With DFT (PBEsol), we obtain for Al3Pt [Pm-3n, #223] an electronic DOS in a window of about ±0.2 eV centered on the Fermi energy of 0.319 states/eV per atom, a G_H of 48.83 GPa, an E_Hill of 131.0 GPa, a second-order elastic constant C11 of 181.3 GPa, a second-order elastic constant C12 of 115.5 GPa and a second-order elastic constant C44 of 63.67 GPa.
Calculations on TiTaNb2N4 [P4mm, #99] (lattice fixed to that of HfTaNb2N4) with r2SCAN+SOC yield an electronic DOS in a window of about ±0.2 eV centered on the Fermi energy of 0.456 states/eV per atom.
Calculations on Nb2Zr2CN [P4mm] (on the lattice of Nb2W2CN) with DFT (PBEsol) yield an electronic DOS in a window of about ±0.2 eV centered on the Fermi energy of 0.716 states/eV per atom, a polarization-averaged intraband plasma energy of 5.551 eV, a Drude ħω_p (ab-plane component) of 6.253 eV, a bare c-axis plasma frequency ω_p,c of 3.775 eV, a ρ_0λ averaged over transport directions of 7.535 10⁻¹⁶ Ω m² and a resistivity–mean free path product in the basal plane of 6.554 10⁻¹⁶ Ω m².
Calculations on nickeline (NiAs) (uniaxial [0001] strain of +1.5%, laterally clamped) with optB88-vdW yield an electronic DOS in a window of about ±0.2 eV centered on the Fermi energy of 0.597 states/eV per atom, a Fermi velocity averaged over the Fermi surface of 5.649 10⁵ m/s, an elastic strain energy of 1.903 meV atom⁻¹ and a tension-positive uniaxial stress of 2.541 GPa.
With DFT (PBE), we obtain for NiAs-type NiTe an electronic DOS in a window of about ±0.2 eV centered on the Fermi energy of 0.659 states/eV per atom and a Fermi velocity averaged over the Fermi surface of 4.626 10⁵ m/s.
With DFT-LDA, we obtain for β-LiAl (at 15 gigapascals) (remark: doubtful) an electronic DOS in a window of about ±0.2 eV centered on the Fermi energy of 0.141 states/eV per atom.
Calculations on hexagonal close-packed Y with DFT (PBEsol) yield an electronic DOS in a window of about ±0.2 eV centered on the Fermi energy of 1.943 states/eV per atom, a Fermi velocity averaged over the Fermi surface of 2.592 10⁵ m/s, a G_H of 26.69 GPa, an E_Hill of 66.15 GPa, a second-order elastic constant C11 of 76.80 GPa and a second-order elastic constant C12 of 23.53 GPa. Measurements on it find a shear modulus of 25.6 GPa (hexagonal), a Young's modulus of 64.8 GPa (hcp), a C11 of 77.9 GPa (295 K, measured values compiled by Hearmon) and a C12 of 28.5 GPa (single crystal, 300 K).
Calculations on alpha-Ti [P63/mmc, #194] with WC yield an electronic DOS in a window of about ±0.2 eV centered on the Fermi energy of 1.063 states/eV per atom and a Fermi velocity averaged over the Fermi surface of 2.763 10⁵ m/s.
With r2SCAN meta-GGA, we obtain for Ti3Ru2Al [P4/mmm, #123] an electronic DOS in a window of about ±0.2 eV centered on the Fermi energy of 0.604 states/eV per atom, a polarization-averaged intraband plasma energy of 2.927 eV, a Drude ħω_p (ab-plane component) of 2.811 eV, a bare c-axis plasma frequency ω_p,c of 3.146 eV, a ρ_0λ averaged over transport directions of 16.71 10⁻¹⁶ Ω m² and a resistivity–mean free path product in the basal plane of 16.85 10⁻¹⁶ Ω m².
Calculations on face-centered cubic Al with DFT (PBE) yield an electronic DOS in a window of about ±0.2 eV centered on the Fermi energy of 0.406 states/eV per atom, a Fermi velocity averaged over the Fermi surface of 14.30 10⁵ m/s, a polarization-averaged intraband plasma energy of 12.39 eV and a ρ_0λ averaged over transport directions of 5.082 10⁻¹⁶ Ω m². When it is measured, the plasma energy is 14.75 eV (fcc, optical) and the product of resistivity and mean free path is 7.6 10⁻¹⁶ Ω m² (single crystal, by Fuchs' model, residual resistivity against thickness).
With AM05, we obtain for Rb [Fm-3m, #225] an electronic DOS in a window of about ±0.2 eV centered on the Fermi energy of 0.750 states/eV per atom, a Fermi velocity averaged over the Fermi surface of 7.966 10⁵ m/s, a polarization-averaged intraband plasma energy of 4.301 eV, a ρ_0λ averaged over transport directions of 22.44 10⁻¹⁶ Ω m² and a total energy with respect to the body-centered cubic phase of 29.51 meV atom⁻¹. In the lab, Rb (Im-3m) shows a plasma energy of 3.65 eV (from optical plasma edge, core polarisation neglected).
With AM05, we obtain for potarite (PdHg) an electronic DOS in a window of about ±0.2 eV centered on the Fermi energy of 0.289 states/eV per atom and a Fermi velocity averaged over the Fermi surface of 9.534 10⁵ m/s.